[bond-order (force field)] zinc telluride (ZnTe) (P6₃mc, #186): volume per atom = 27.4 Å3/atom [experimental value: ZnTe (F-43m): volume = 28.22 Å³/atom (diffraction)]
[PET-OMat-S (machine-learned potential)] Au-In compound Au₆In (R-3, #148): volume per atom = 18.7 Å3/atom